Calculated properties

We ran r2SCAN+rVV10 on potassium sodium tin oxide (KNaSn₂O₃) (P2₁3, No. 198) and found that its calculated density is 4.49 g cm⁻³, its E_hull (compound itself excluded from the hull) is 84 meV/atom and its cohesive energy of the solid is 4.09 eV per atom.
We ran r2SCAN on double perovskite La₂MgZrO₆ (010) (remark: on (010), nearest to O) and found that its ΔE‡_diss from H₂(g) (r²SCAN) is 0.17 eV, its dissociation barrier of adsorbed H₂ (r2SCAN) is 0.33 eV and its transition-state (TS) energy for H₂ splitting at the r2SCAN level is 0.17 eV.
When LuAgS2 (P3m1) is calculated with HSE06, the volume per atom is 22.8 A^3/atom.
We ran r2SCAN on KGaO2 (Pbca) and found that its shear modulus is 32 GPa and its tensile modulus is 83 GPa.
We ran RPBE on the (112̄1) face of titanium cobalt germanide (TiCoGe) (P6̄2m, No. 189) (slab: large) and found that its adsorption energy of atomic hydrogen at the GGA-RPBE level is -0.76 eV.
When intermetallic Sc₆Pd₆CuAl₁₆ (Fm3̄m, No. 225) is calculated with r2SCAN, the shear modulus is 67 GPa and the tensile modulus is 168 GPa.
When Rb₃VTeSe₃ (011) (Pnma, No. 62) (slab: large) is calculated with the study of adsorption in HSE06 (starting from r2SCAN+rVV10's structures), the HSE06 adsorption energy of H is 0.00 eV.
When intermetallic Ti₂Ni₄Pd₅Zn (P4/mmm, No. 123) is calculated with r2SCAN, the volume per atom is 13.2 A^3/atom.
When Mg₉In₁₄GeS₃₂ (R3m, No. 160) is calculated with r2SCAN, the shear modulus is 27 GPa and the tensile modulus is 72 GPa.
We ran r2SCAN on hafnium aluminum silicide (HfAl₂Si) (I4/mmm, No. 139) and found that its shear modulus is 82 GPa and its tensile modulus is 201 GPa.
We ran the study of doping limits (r2SCAN+rVV10, against HSE06's band edges) on Sr₄(CN₂)N₂ (Pnma, No. 62) and found that its p-type pinning energy relative to the VBM is 0.56 eV, its n-type pinning energy below the CBM is -0.10 eV and its higher of the two doping limits, each measured into the gap from its band edge is 0.56 eV.
We ran r2SCAN on magnesium hafnium titanium nitride (MgHf₂Ti₃N₆) (C2/m, No. 12) and found that its shear modulus is 190 GPa and its tensile modulus is 459 GPa.
When intermetallic LaPtAuSn₂ (010) (P2₁/m, No. 11) is calculated with r2SCAN, the electron work function is 4.23 eV.
When the (11-23) surface of NiCu2Sn3 (R-3c) is calculated with RPBE, the adsorption energy of atomic hydrogen at the GGA-RPBE level is 0.05 eV, the adsorption energy of atomic sulfur at the GGA-RPBE level is -0.71 eV and the difference in energy of adsorption (H minus S) at the GGA-RPBE level is 0.76 eV.
When CuGa4As3Te2 (I-4m2) is calculated with HSE06 with spin-orbit coupling, the calculated electronic band gap is 0.78 eV.
We ran r2SCAN on intermetallic La₃Cu₅ (Cmcm, No. 63) and found that its formation energy from the elements is -0.18 eV per atom.
We ran optB86b-vdW on Ge3Se5F2 (P21) and found that its magnetization M is 0.00 μ_B/atom.
We ran r2SCAN+rVV10 on Pr3Ag3Sb4 (I-43d) (remark: 4f levels left out) and found that its calculated electronic band gap is 0.58 eV.
We ran r2SCAN+rVV10 on ordered Sr₀.₇₅Ca₀.₂₅Bi₃ (P4/mmm, No. 123) and found that its magnetization M is 0.00 μ_B/atom.
We ran PBEsol on bismuth orthoarsenate (P2₁/m, No. 11) and found that its magnetization M is 0.00 μ_B/atom.
We ran r2SCAN on intermetallic MoZnGa₂ (I4/mmm, No. 139) and found that its B_0 is 156 GPa.
We ran r2SCAN+rVV10 on AsTe3 (P-1) and found that its formation energy from the elements is 0.06 eV per atom.
When aluminium monotelluride (C2/m, No. 12) is calculated with DD-RSH-CAM with spin-orbit coupling, the calculated electronic band gap is 1.80 eV.
When tantalum nickel telluride (TaNi₂Te₂) (Pnma, No. 62) is calculated with r2SCAN, the volume per atom is 20.8 A^3/atom. As measured, it has a volume of 19.68 Å³/atom (diffraction).